Computed values

formula  space group  case  measured  theory  remark  result
HfPtS2Se2  -  nanosheet  -  PBEsol  -  mean nearest-neighbor separation 2.469 Å; vertical height h between the lowest and highest atoms 3.088 Å; a-axis length 3.631 Å; b 5.974 Å; ⟨d⟩ from the Hf site to its 6 NNs 2.574 Å
LiI (lithium iodide)  Fm-3m  -  a = 6.025 Å (cubic rock salt, powder XRD)  r2SCAN  doubtful  mean nearest-neighbor separation 2.995 Å; a-axis length 5.990 Å; ⟨d⟩ from the I site to its 6 NNs 2.995 Å
TiVO4  Cmmm  on the lattice of HfVO4  -  PBE  -  mean nearest-neighbor separation 2.006 Å; ⟨d⟩ from the Ti site to its 6 NNs 2.039 Å
Hf2ZrS6  P-3m1  (0001) biaxial strain, ε∥ = -2.25%, ε⊥ = 0  -  PBE+D3(BJ)  -  mean nearest-neighbor separation 2.525 Å; shortest bond length from Hf to its first coordination sphere 2.520 Å; longest center-to-vertex distance in the Hf coordination polyhedron 2.520 Å
ZnHfF6  Fm-3m  lattice fixed to that of NiHfF6  -  PBE  -  mean nearest-neighbor separation 2.002 Å; ⟨d⟩ from the Zn site to its 6 NNs 2.027 Å
wurtzite GaSb  P63mc  on the lattice of AlSb  -  PBE  -  mean nearest-neighbor separation 2.696 Å; ⟨d⟩ from the Ga site to its 4 NNs 2.698 Å
ordered Fe2Sb0.5P0.5  P4mm  lattice fixed to that of Fe4AsP  -  PBE  -  mean nearest-neighbor separation 2.269 Å; ⟨d⟩ from the Sb site to its 9 NNs 2.501 Å
Cs4GaNbBr12  R-3m  [1-100] axis strained by +1%, remaining dimensions unchanged  -  PBE  -  mean nearest-neighbor separation 2.808 Å; shortest bond length from Ga to its first coordination sphere 2.598 Å; longest center-to-vertex distance in the Ga coordination polyhedron 2.603 Å
ordered GaTe0.5Se0.5  R3m  -  -  PBE+D3(BJ)  -  mean nearest-neighbor separation 2.513 Å; a-axis length 3.938 Å; unit cell dimension c 24.27 Å; ⟨d⟩ from the Ga site to its 4 NNs 2.548 Å
ordered Cd0.5Zn0.5S  P3m1  (10-10) biaxial strain, ε∥ = +2.4%, ε⊥ = 0  -  r2SCAN  -  mean nearest-neighbor separation 2.439 Å; shortest bond length from Cd to its first coordination sphere 2.536 Å; longest center-to-vertex distance in the Cd coordination polyhedron 2.588 Å
ordered TiPtGe0.6Si0.4  R3m  (0001) biaxial strain, ε∥ = +2.4%, ε⊥ = 0  -  PBEsol  -  mean nearest-neighbor separation 2.555 Å; shortest bond length from Ti to its first coordination sphere 2.522 Å; longest center-to-vertex distance in the Ti coordination polyhedron 2.613 Å
Fe2Co3Ni3  Pmc2_1  shear strain of +3.6% between the [001] and [010] directions  -  PBEsol  -  mean nearest-neighbor separation 2.439 Å; shortest bond length from Co to its first coordination sphere 2.423 Å; longest center-to-vertex distance in the Co coordination polyhedron 2.501 Å